HgCdS₂ [#33], -0.75% biaxial strain parallel to (001)
functional: HSE06
largest Hg–ligand distance in the first coordination shell: 2.562 Å
(001) out-of-plane strain: 0.660 %

MoW₄Ta₅ [#123], uniaxial strain ∥ [110]: +3%
functional: EAM (force field)
E_strain: 12.70 meV atom⁻¹
applied uniaxial stress (σ > 0 for tension): 8.151 GPa

VSnS3Se [Ima2], +2% biaxial strain in the (001) plane, other dimensions held
functional: PET-OMat-S (machine-learned potential)
E_strain: 3.267 meV atom⁻¹
average in-plane normal stress (+ tensile, − compressive): 1.070 GPa

SnAuSb [#129]
functional: PET-MAD-S 1.6 (machine-learned potential)
mean atomic volume: 26.0 Å³ per atom

Ir₆AgRh [#123]
functional: PBEsol
C33: 491.4 GPa
C44: 181.8 GPa
Poisson's ratio (Hill): 0.288
polycrystalline longitudinal elastic wave velocity v_l: 5.243 km/s
speed of sound (shear waves, polycrystal): 2.862 km/s
elastic-constant Debye temperature T_D: 392.0 K

Ga5AlP3As3 [P3m1]
functional: LDA
remark: doubtful: it includes the strain energy of another functional's geometry
formation enthalpy: -0.38 eV per atom

Zn2GePbP4 [I-4]
functional: SevenNet-0 (machine-learned potential)
mean atomic volume: 22.9 Å³ per atom

NiSc₂Li [#123]
functional: MACE-MPA-0 (machine-learned potential)
formation enthalpy: -0.19 eV per atom

cubic perovskite NbSrO₃ [#221], under 10 GPa pressure
functional: PBEsol
mean atomic volume: 12.4 Å³ per atom
measured: NbSrO3 (Pnma) at ambient pressure: volume = 13.07 Å³/atom (diffraction)

BaSrRh2O6 [P3m1]
functional: r2SCAN
remark: doubtful
formation enthalpy: -1.86 eV per atom

Pb₂SSe, two-dimensional structure
functional: HSEsol
remark: doubtful
ionization potential: 4.66 eV

AlSF [P-1]
functional: r2SCAN+D3(BJ)
G_VRH: 19.18 GPa
VRH-averaged elastic modulus E: 47.97 GPa
Poisson's ratio (Hill): 0.251

tantalum monosulfide [#194]
functional: PET-OMat-S (machine-learned potential)
bulk modulus K: 198 GPa

Zn₄CdMgSe₆ [#156], uniaxial strain ∥ [1-100]: -0.75%
functional: MS-PBEl
hole effective mass (harmonic mean over directions): 0.429 m_0

Ba3FeTa2O9 [P-3m1], +3% biaxial strain in the (0001) plane
functional: r2SCAN
mean atomic volume: 14.2 Å³ per atom

D019 Co₃W, ferromagnetic
functional: TM
mean density of states in a window of roughly ±0.2 eV centred on E_F: 0.548 states/eV per atom
near-E_F spin polarization: -20.80 %
maximum local spin moment: 0.396 μB

Li₃Ni₇ [#12]
functional: LDA
magnetization M: 0.21 μB/atom

CdZnO2 [I-42d]
functional: HSE06
calculated smallest direct gap: 1.439 eV

bromoform (CHBr3) [P63], at 8 GPa
functional: r2SCAN+D3(BJ)
remark: doubtful
hole effective mass (harmonic mean over directions): 0.785 m_0

TaFeLaBaO₆ [#82]
functional: PBEsol+SOC
calculated energy gap: 0.00 eV

calcium peroxide [#205]
functional: HSE06+BSE
binding energy of the lowest Q = 0 exciton: 2.747 eV
first bright exciton energy E_X: 3.077 eV
refractive index at 589 nm including excitonic effects: 1.824
measured: CaO2 (tetragonal, I4/mmm): refractive index = 1.895 (at 589 nm)

CuCo₅ [#10]
functional: MEAM (force field)
lowest optical-branch frequency at the BZ center (negative for an imaginary mode): 124.9 cm-1

TiZr₃Sb₂As₂ [#164], P3m1 ordering, 5% unlike pairs
functional: PET-MAD-S 1.6 (machine-learned potential)
G_VRH: 54.82 GPa
VRH-averaged elastic modulus E: 139.8 GPa
maximum phonon frequency at Γ (simulation cell): 269.0 cm-1
Poisson's ratio (Hill): 0.275
polycrystalline longitudinal elastic wave velocity v_l: 5.078 km/s
speed of sound (shear waves, polycrystal): 2.828 km/s

Sn₂WSe₆ [#187]
functional: TM
mean density of states in a window of roughly ±0.2 eV centred on E_F: 0.212 states/eV per atom